With WC, we obtain for 3R-MoS2 a calculated band gap of 0.73 eV.

Calculations on LaCoNiGe2 (P4/nmm) (1 + 1 superlattice) with DFT-LDA yield a calculated band gap of 0.00 eV.

With PBE+D3(BJ), we obtain for a two-dimensional crystal of GaS (two layers, parallel, S over a hollow) a calculated band gap of 2.08 eV.

With r2SCAN+D3(BJ), we obtain for a two-dimensional crystal of InGaSSe a calculated band gap of 2.34 eV.

With hybrid DFT (HSE06), we obtain for Al2NP (R3m) a calculated band gap of 0.17 eV.

Calculations on MnFeCo2Pd2Ni2 (Pmmm) (1 + 1 superlattice) with DFT (PBEsol) yield a calculated band gap of 0.00 eV.

With WC, we obtain for Sc2InN3 (Immm) a calculated band gap of 1.07 eV.

Calculations on a two-dimensional crystal of WSSe with hybrid DFT (HSE06) yield a calculated band gap of 2.41 eV.

Calculations on GeZnO2 (P4mm) with DFT-LDA yield a calculated band gap of 1.48 eV.

Calculations on SnGe3Te2Se2 (Pm) with PBEsol0 yield a calculated band gap of 1.52 eV.

Calculations on Ir4Pd3Au3 (Pmmn) (2 + 2 superlattice) with DFT (PBE) yield a calculated band gap of 0.00 eV.

With GW (G0W0@PBE), we obtain for CdZnSe2 (P-4m2) a calculated band gap of 1.37 eV. In experiments on CdZnSe2 (alloy, F-43m), the band gap is 2.1 eV (experimental value quoted from Adachi's 2009 compilation).

Calculations on Li2SrTaNbO7 (I4mm) (1 + 1 superlattice) with PBE0@PBE yield a calculated band gap of 4.25 eV.

Calculations on Mg2Zn2S3Te (Pmm2) with HSE06@PBE yield a calculated band gap of 1.84 eV.

Calculations on a two-dimensional crystal of InSe (two layers, parallel, Se over In) with rev-vdW-DF2 yield a calculated band gap of 0.87 eV.

Calculations on Sr2TiSnO6 (P4/mmm) with PBEsol+U yield a calculated band gap of 2.22 eV.

With HSE06@PBE, we obtain for SnGeC2 (P-4m2) a calculated band gap of 2.08 eV.

Calculations on Sn2SSe3 (P3m1) with HSE06@PBE yield a calculated band gap of 1.13 eV.

With PW91, we obtain for a two-dimensional crystal of SnBiSbTe4 (two layers, parallel, Te over a deeper Te) a calculated band gap of 0.49 eV.

Calculations on In3GaAs4 (R3m) with DFT (PBEsol) yield a calculated band gap of 0.00 eV. As measured, In3GaAs4 (alloy, F-43m) has a band gap of 0.57 eV (13 K, photoluminescence).

With DFT (PBEsol), we obtain for Ni2SnBi (P-6m2) (3 + 3 superlattice) a calculated band gap of 0.00 eV.

Calculations on Ti2TaNbCu4 (P4/mmm) with WC yield a calculated band gap of 0.00 eV.

With revPBE+D3(BJ)+SOC, we obtain for a two-dimensional crystal of Cd2AsI a calculated band gap of 0.31 eV.

Calculations on YScAlInN4 (Pm) (2 + 2 superlattice) with DFT (PBEsol) yield a calculated band gap of 1.37 eV.